Computed values

- BiSbSe₃ [R3m]: PET-OMAD-S+D3(BJ) (machine-learned potential) (remark: without LO-TO splitting) maximum zone-center phonon frequency (no LO-TO splitting) 200 cm-1
- AlNbC2 [P63mc], on the lattice of GaNbC2: PET-OMAD-S (machine-learned potential) (remark: without LO-TO splitting) maximum zone-center phonon frequency (no LO-TO splitting) 779 cm-1
- HfW₂S₃Se₃, 2D slab: SevenNet-0 (machine-learned potential) (remark: without LO-TO splitting) maximum zone-center phonon frequency (no LO-TO splitting) 360 cm-1
- tetragonal BaTiO₃, uniaxial strain ∥ [100]: +1%: SevenNet-l3i5 (machine-learned potential) (remark: without LO-TO splitting) maximum zone-center phonon frequency (no LO-TO splitting) 554 cm-1; vs experiment: unstrained BaTiO3 (tetragonal perovskite, P4mm): highest zone-centre phonon = 520 cm⁻¹ (powder, 300 K, Raman spectroscopy)
- GeS [R3m]: PET-OMat-S (machine-learned potential) (remark: without LO-TO splitting) maximum zone-center phonon frequency (no LO-TO splitting) 220 cm-1
- Na₆PBi [P6̄m2], +2.25% (0001) biaxial strain: PET-OMAD-S (machine-learned potential) (remark: without LO-TO splitting) maximum zone-center phonon frequency (no LO-TO splitting) 213 cm-1
- rock salt CsCl [Fm3̄m]: PBE (remark: without LO-TO splitting) maximum zone-center phonon frequency (no LO-TO splitting) 88 cm-1; vs experiment: CsCl (Pm-3m): highest zone-centre phonon = 101 cm⁻¹ (film, far-infrared transmission)
- SiGe [R3̄m]: PET-OMAD-S (machine-learned potential) (remark: without LO-TO splitting) maximum zone-center phonon frequency (no LO-TO splitting) 459 cm-1; vs experiment: Si0.5Ge0.5 (diamond-type random alloy, Fd-3m): highest zone-centre phonon = 490 cm⁻¹ (film, 300 K, Raman scattering)